Computed values

- Ag (space group R-3m, no. 166): PBEsol volume per atom 17 Å3/atom; vs expt.: Ag (Fm-3m): volume = 17.05 Å³/atom (293 K, diffraction)
- W8Al3C (space group P422): PBEsol volume per atom 14 Å3/atom